r2SCAN run on TaMo in C2/m finished: cell length a = 9.700 Å, unit cell dimension b = 4.535 Å, lattice parameter c = 5.523 Å, volumetric mass density = 13.75 g cm⁻³, mean nearest-neighbour (NN) spacing = 2.748 Å, β angle of the conventional unit cell = 124.4 degrees
r2SCAN run on Li₂PbGeS₃Se in Cm, (010)-plane biaxial strain: -2% finished: cell length a = 7.850 Å, unit cell dimension b = 9.387 Å, lattice parameter c = 6.015 Å, volumetric mass density = 4.578 g cm⁻³, mean nearest-neighbour (NN) spacing = 2.374 Å, shortest Li nearest-neighbour distance = 2.428 Å
r2SCAN run on ZrIrBi in F-43m finished: cell length a = 6.447 Å, volumetric mass density = 12.21 g cm⁻³, mean nearest-neighbour (NN) spacing = 2.792 Å
r2SCAN run on Co₃Al₂Ge₂ in Immm, (100)-plane biaxial strain: -0.5% finished: cell length a = 3.876 Å, unit cell dimension b = 3.973 Å, lattice parameter c = 11.45 Å, volumetric mass density = 7.082 g cm⁻³, mean nearest-neighbour (NN) spacing = 2.378 Å, shortest Al nearest-neighbour distance = 2.397 Å
r²SCAN+D3(BJ) run on BSe in R3̄m, external pressure of 1.5 GPa finished: cell length a = 3.238 Å, lattice parameter c = 20.58 Å, volumetric mass density = 4.788 g cm⁻³, mean nearest-neighbour (NN) spacing = 1.879 Å, shortest B nearest-neighbour distance = 1.676 Å, distance from B to its farthest first-shell neighbor = 1.676 Å
r2SCAN run on Na2HgSnSSe3 in Cm finished: cell length a = 8.328 Å, unit cell dimension b = 8.452 Å, lattice parameter c = 7.853 Å, volumetric mass density = 4.426 g cm⁻³, mean nearest-neighbour (NN) spacing = 2.565 Å, β angle of the conventional unit cell = 120.6 degrees
r2SCAN run on SrPtZnSi₂ in F222 finished: cell length a = 5.957 Å, unit cell dimension b = 5.983 Å, lattice parameter c = 10.29 Å, volumetric mass density = 7.325 g cm⁻³, mean nearest-neighbour (NN) spacing = 2.627 Å, mean interatomic distance between platinum and its 4 nearest neighbouring atoms = 2.502 Å
r2SCAN run on ordered AlP₀.₆As₀.₄ in Imm2 finished: cell length a = 3.928 Å, unit cell dimension b = 19.63 Å, lattice parameter c = 5.550 Å, volumetric mass density = 2.931 g cm⁻³, mean nearest-neighbour (NN) spacing = 2.387 Å, shortest As nearest-neighbour distance = 2.438 Å
r2SCAN run on HfCoV₂Ge₂ in I4mm finished: cell length a = 3.638 Å, lattice parameter c = 13.67 Å, volumetric mass density = 8.894 g cm⁻³, mean nearest-neighbour (NN) spacing = 2.579 Å, mean interatomic distance between cobalt and its 5 nearest neighbouring atoms = 2.620 Å
r2SCAN run on BeZnSe2 in R3m finished: cell length a = 3.830 Å, lattice parameter c = 18.84 Å, volumetric mass density = 4.834 g cm⁻³, mean nearest-neighbour (NN) spacing = 2.290 Å, mean interatomic distance between selenium and its 4 nearest neighbouring atoms = 2.351 Å
r2SCAN run on Ta₃Al in Cmcm finished: cell length a = 6.216 Å, unit cell dimension b = 9.561 Å, lattice parameter c = 4.668 Å, volumetric mass density = 13.64 g cm⁻³, mean nearest-neighbour (NN) spacing = 2.782 Å
HSE06+D3 run on TeP2O6F2 in P-3, -0.5% biaxial strain in the (0001) plane finished: cell length a = 5.187 Å, lattice parameter c = 6.850 Å, volumetric mass density = 3.366 g cm⁻³, mean nearest-neighbour (NN) spacing = 1.574 Å, shortest Te nearest-neighbour distance = 2.135 Å, distance from Te to its farthest first-shell neighbor = 2.135 Å
PBEsol run on ordered AlP₀.₅Sb₀.₅ in R3m finished: cell length a = 4.103 Å, lattice parameter c = 40.39 Å, volumetric mass density = 3.498 g cm⁻³, mean nearest-neighbour (NN) spacing = 2.463 Å, shortest P nearest-neighbour distance = 2.369 Å, distance from P to its farthest first-shell neighbor = 2.465 Å
r2SCAN run on LaCd2 in P6/mmm finished: cell length a = 5.100 Å, lattice parameter c = 3.560 Å, volumetric mass density = 7.531 g cm⁻³, mean nearest-neighbour (NN) spacing = 3.110 Å, mean interatomic distance between cadmium and its 3 nearest neighbouring atoms = 2.945 Å
HSE06 run on gamma-CsPbI₃, (001)-plane biaxial strain: -0.5% finished: cell length a = 10.74 Å, unit cell dimension b = 4.837 Å, lattice parameter c = 18.17 Å, volumetric mass density = 5.071 g cm⁻³, mean nearest-neighbour (NN) spacing = 3.336 Å, shortest Cs nearest-neighbour distance = 3.951 Å [measured: CsPbI3 (Pnma): a = 10.455, b = 4.801, c = 17.773 Å (powder X-ray diffraction, on the paper's own axes)]
r2SCAN run on ordered Si₀.₅Ge₀.₅ in P6̄m2, external pressure of 3 GPa finished: cell length a = 3.862 Å, lattice parameter c = 6.384 Å, volumetric mass density = 4.055 g cm⁻³, mean nearest-neighbour (NN) spacing = 2.355 Å, shortest Si nearest-neighbour distance = 2.341 Å, distance from Si to its farthest first-shell neighbor = 2.370 Å
r2SCAN run on BeCdSe₂ in P4̄m2, (001)-plane biaxial strain: +0.5% finished: cell length a = 3.935 Å, lattice parameter c = 5.845 Å, volumetric mass density = 5.125 g cm⁻³, mean nearest-neighbour (NN) spacing = 2.378 Å, shortest Cd nearest-neighbour distance = 2.627 Å, distance from Cd to its farthest first-shell neighbor = 2.627 Å
r2SCAN run on ordered Ta₀.₅Nb₀.₅N in Pmm2 finished: cell length a = 2.880 Å, unit cell dimension b = 2.945 Å, lattice parameter c = 5.101 Å, volumetric mass density = 11.58 g cm⁻³, mean nearest-neighbour (NN) spacing = 2.217 Å
PBEsol run on ordered Cd₀.₅Zn₀.₅Se₀.₅Te₀.₅ in R3m finished: cell length a = 4.300 Å, lattice parameter c = 21.03 Å, volumetric mass density = 5.688 g cm⁻³, mean nearest-neighbour (NN) spacing = 2.537 Å
r2SCAN run on Li₃Sc₃Ag₃Al₂Ga in Imm2, (001)-plane biaxial strain: -1% finished: cell length a = 4.509 Å, unit cell dimension b = 13.53 Å, lattice parameter c = 6.515 Å, volumetric mass density = 5.038 g cm⁻³, mean nearest-neighbour (NN) spacing = 2.762 Å, shortest Ga nearest-neighbour distance = 2.760 Å
r2SCAN run on ordered W₀.₅Mo₀.₅Si₁.₇₅Ge₀.₂₅ in I4mm, external pressure of 3 GPa finished: cell length a = 4.534 Å, lattice parameter c = 15.66 Å, volumetric mass density = 8.551 g cm⁻³, mean nearest-neighbour (NN) spacing = 2.583 Å, shortest Ge nearest-neighbour distance = 2.605 Å, distance from Ge to its farthest first-shell neighbor = 2.650 Å
r²SCAN+D3(BJ) run on InTe in R-3m finished: cell length a = 4.322 Å, lattice parameter c = 26.75 Å, volumetric mass density = 5.580 g cm⁻³, mean nearest-neighbour (NN) spacing = 2.813 Å [measured: InTe (tetragonal, I4/mcm): density 6.29 g/cm³]
r2SCAN run on ordered NbNiSi₀.₂₅Ge₀.₇₅ in I4mm finished: cell length a = 5.097 Å, lattice parameter c = 12.99 Å, volumetric mass density = 8.391 g cm⁻³, mean nearest-neighbour (NN) spacing = 2.435 Å, shortest Ge nearest-neighbour distance = 2.357 Å, distance from Ge to its farthest first-shell neighbor = 2.693 Å
r²SCAN+rVV10 run on ordered GeS₀.₅Te₀.₅ in R3m finished: cell length a = 3.977 Å, lattice parameter c = 20.77 Å, volumetric mass density = 5.340 g cm⁻³, mean nearest-neighbour (NN) spacing = 2.667 Å, shortest Te nearest-neighbour distance = 2.770 Å, distance from Te to its farthest first-shell neighbor = 2.770 Å
HSE06 run on ordered Cd₀.₂Zn₀.₈Se₀.₂Te₀.₈ in R3m, (101̄0)-plane biaxial strain: +2.4% finished: cell length a = 4.306 Å, lattice parameter c = 54.68 Å, volumetric mass density = 5.357 g cm⁻³, mean nearest-neighbour (NN) spacing = 2.640 Å, shortest Se nearest-neighbour distance = 2.504 Å, distance from Se to its farthest first-shell neighbor = 2.638 Å
r²SCAN+D3(BJ) run on Te₄As₃PI₄ in P3m1, +1.6% axial strain in the [11̄00] direction finished: cell length a = 8.122 Å, lattice parameter c = 6.710 Å, volumetric mass density = 5.574 g cm⁻³, mean nearest-neighbour (NN) spacing = 2.803 Å, shortest P nearest-neighbour distance = 2.639 Å, distance from P to its farthest first-shell neighbor = 2.654 Å
PBEsol run on Sr₂Ag₂NiO₂Se₂ in I4/mmm finished: cell length a = 3.957 Å, lattice parameter c = 19.96 Å, volumetric mass density = 6.797 g cm⁻³, mean nearest-neighbour (NN) spacing = 2.450 Å [measured: a = 4.094 Å (powder)]
PBEsol run on FeCoSn₄ in I422 finished: cell length a = 6.318 Å, lattice parameter c = 5.380 Å, volumetric mass density = 9.118 g cm⁻³, mean nearest-neighbour (NN) spacing = 2.706 Å, mean interatomic distance between tin and its 15 nearest neighbouring atoms = 3.130 Å
r2SCAN run on Sc₂CS in R3m, (0001)-plane biaxial strain: -1% finished: cell length a = 3.396 Å, lattice parameter c = 18.29 Å, volumetric mass density = 3.655 g cm⁻³, mean nearest-neighbour (NN) spacing = 2.400 Å, shortest Sc nearest-neighbour distance = 2.308 Å, distance from Sc to its farthest first-shell neighbor = 2.336 Å
HSE06 run on Cu₂AlBS₄ in I4̄, (001)-plane biaxial strain: -0.8% finished: cell length a = 5.126 Å, lattice parameter c = 9.890 Å, volumetric mass density = 3.746 g cm⁻³, mean nearest-neighbour (NN) spacing = 2.070 Å, shortest Cu nearest-neighbour distance = 2.286 Å, distance from Cu to its farthest first-shell neighbor = 2.335 Å
r2SCAN run on ordered ZnGe₀.₅Si₀.₅N₂ in I4̄2m, -2% axial strain in the [001] direction finished: cell length a = 4.341 Å, lattice parameter c = 9.056 Å, volumetric mass density = 5.596 g cm⁻³, mean nearest-neighbour (NN) spacing = 1.836 Å, shortest Si nearest-neighbour distance = 1.760 Å, distance from Si to its farthest first-shell neighbor = 1.760 Å
PBEsol run on InGaSSe in Pmn21 finished: cell length a = 3.881 Å, unit cell dimension b = 4.556 Å, lattice parameter c = 10.30 Å, volumetric mass density = 5.388 g cm⁻³, mean nearest-neighbour (NN) spacing = 2.423 Å, mean interatomic distance between selenium and its 3 nearest neighbouring atoms = 2.542 Å